Computed values

crystal & symmetry & case & functional & result & experiment \\
\hline
Mg2BeHgTe4 & P-42m, #111 & - & HSE06 hybrid DFT & computed electronic band gap 1.7 eV & - \\
Ca$_3$La$_2$ & #166 & pressure: 8 GPa & SOGGA & density of states within about 0.2 eV of the Fermi energy 1.312 states/eV per atom & - \\
ε-bismuth(III) oxide & #56 & +3% equibiaxial strain in (100), other strain components zero & DD-r2SCANH & computed E$_g$^dir 4.029 eV & unstrained Bi2O3 (β, tetragonal, P-421c): band gap = 2.58 eV \\
defect chalcopyrite cadmium thiogallate & - & - & GGA-PBEsol & unit cell dimension a 5.517 Å; c lattice constant 10.18 Å; calculated density 4.073 g/cm³; average nearest-neighbor distance 2.319 Å & a = 5.577, c = 10.08 Å (thiogallate), density = 4.03 g/cm³ (defect chalcopyrite) \\
Pt$_2$CuGa & #69 & - & r2SCAN+D3(BJ)-ATM & density of states within about 0.4 eV of the Fermi energy 0.236 states/eV per atom & - \\
YAu2Zn3 & P6/mmm & on the lattice of YNi2Zn3 & GGA-PBEsol & density of states within about 0.2 eV of the Fermi energy 0.416 states/eV per atom; polarization-averaged intraband plasma energy 5.639 eV; intraband plasma frequency ω$_p$ (E ∥ ab) 4.840 eV; c-axis Drude plasma frequency 6.966 eV; orientation-averaged ρλ product 11.88 10⁻¹⁶ Ω m²; ab-plane ρ × λ 13.83 10⁻¹⁶ Ω m² & - \\
Mg$_3$ZnSn$_2$O$_8$ & #164 & - & r2SCAN meta-GGA & E$_f$ -2.1 eV/atom & - \\
CuNiO2 & C2/m & - & PBEsol+SOC & magnetization M 0.2 μB/atom & - \\
Sc$_2$HfIr$_2$ & #164 & uniaxially strained by +1.5% along [11$\bar{2}$0] & r2SCAN meta-GGA & lowest ω$_{opt}$(Γ) (< 0 if imaginary) 118.4 cm-1 & - \\
Sr2GeSe4 & Ama2 & -2.25% biaxial strain in the (001) plane & r2SCANh & computed E$_g$^dir 2.613 eV & unstrained Sr2GeSe4 (Ama2): band gap = 2.0 eV (optical) \\
RuCoGaGe & #216 & - & GGA-PBEsol & mean atomic volume 13 Å³ per atom & - \\
LiMn3S4F2 & P-3m1 & +2% uniaxial strain along [11-20], other dimensions held & r2SCAN meta-GGA & density of states within about 0.2 eV of the Fermi energy 0.259 states/eV per atom; spin polarisation near the Fermi level 97.81 %; maximum spin magnetic moment on a single atom 4.159 μ_B & - \\